Computed values

[MACE-MPA-0 (machine-learned potential)] Ag12 Bi1 Pb1 Sn2 in #139: mean atomic volume = 20.4 Å^3/atom
[r²SCAN+SOC] F6 Fe1 K1 in #148, keeping the KOsF₆ lattice: net magnetic moment μ = 0.37 μ_B/atom
[TPSS] Mg6MnAs2 in P-62m: density of states N(E) averaged over approximately EF ± 0.2 eV = 0.548 states/eV per atom, spin polarization near the Fermi level = -56.72 %, maximum atom-resolved spin moment = 3.572 μB
[r²SCAN+D3(BJ)-ATM] C3H5N9 in P-1, -3% biaxial strain in the (001) plane: calculated min. direct gap = 3.667 eV
[optB88-vdW] Pt4 S1 Te9 Zr1 in #8: density of states N(E) averaged over approximately EF ± 0.4 eV = 0.301 states/eV per atom
[WC] Co4 Ga3 W1 in #123: density of states N(E) averaged over approximately EF ± 0.2 eV = 0.621 states/eV per atom
[SevenNet-0 (machine-learned potential)] Si in P43212: mean atomic volume = 18.5 Å^3/atom [observed: Si (Fd-3m): volume = 20.02 Å³/atom (diffraction)]
[TASK] Ga2 S1 Te2 in #44, +1.5% (100) biaxial strain: directional harmonic mean hole mass ⟨1/mh*⟩⁻¹ = 0.540 m_e
[DFT-PBEsol] TlGaTe2 in I4/mcm: formation energy per atom = -0.33 eV per atom
[PET-MAD-S 1.6 (machine-learned potential)] Pd3 S1 in #63: mean atomic volume = 15.8 Å^3/atom
[HSE06+D3] In1 S3 Si1 in #162, +1% uniaxial deformation along [1-100]: unit cell dimension a = 6.232 Å, lattice parameter c = 6.702 Å, ρ = 3.547 g/cm^3, average nearest-neighbour interatomic distance = 2.234 Å, smallest first-neighbour distance of silicon = 2.128 Å, maximum distance from Si to its first-shell neighbors = 2.244 Å
[DFT-HSE06] Cr2 Ni1 O6 Sn1 in #146: calculated energy band gap = 4.21 eV
[DFT-r2SCAN] Hf1 N2 Si1 Ti4 in #187: ρ = 6.551 g/cm^3, average nearest-neighbour interatomic distance = 2.274 Å, unit cell dimension a = 3.006 Å, lattice parameter c = 13.80 Å, mean distance between the hafnium site and the 12 closest atoms = 3.052 Å
[DFT-HSE06] Al3 As3 In4 P4 in #160: calculated min. direct gap = 1.568 eV
[MACE-MPA-0 (machine-learned potential)] ordered NaNbSe₁.₅Te₀.₅ in #156: mean atomic volume = 21.8 Å^3/atom
[BEEF-vdW] Cl6 Pd1 Ra1 in #166: compression modulus = 17 GPa
[DFT-PBEsol] chalcopyrite ZnSiAs₂, +1.2% uniaxial deformation along [001]: directional harmonic mean hole mass ⟨1/mh*⟩⁻¹ = 0.170 m_e, E_strained − E_unstrained = 0.716 meV atom⁻¹, axial stress under uniaxial loading (tensile positive) = 0.942 GPa
[r²SCAN+D3(BJ)] S8 Ta1 W3 in #44, at 3 GPa: unit cell dimension a = 3.194 Å, b = 23.44 Å, lattice parameter c = 5.538 Å, ρ = 7.921 g/cm^3, average nearest-neighbour interatomic distance = 2.404 Å, mean distance between the tungsten site and the 6 closest atoms = 2.403 Å
[DFT-HSE06] RhAgNiAl5 in P3m1, at 4 GPa: calculated energy band gap = 0.00 eV
[DFT-PBEsol] Ba2UCoO6 in Fm-3m: modulus of rigidity (Hill average) = 52.30 GPa, Young's modulus (Voigt–Reuss–Hill average) = 138.4 GPa, maximum atom-resolved spin moment = 2.406 μB, isotropic Poisson ratio (VRH) = 0.323, isotropic aggregate VP = 5.052 km/s, transverse sound velocity vt of the polycrystalline aggregate = 2.582 km/s
[r²SCAN+rVV10] Sc5HfLi4 in P4/mmm: mean atomic volume = 21.5 Å^3/atom
[DFT-HSE06] Bi1 P3 Rh4 S4 in #1, P1 site ordering, fraction of unlike pairs = 42%: calculated energy band gap = 1.60 eV
[AM05] Hf3 O11 Sr4 Ti1 in #6: density of states N(E) averaged over approximately EF ± 0.4 eV = 0.228 states/eV per atom
[DFT-HSE06] CdInGaGeN4 in I-4, -3% uniaxial strain along [100], other dimensions held: calculated energy band gap = 1.97 eV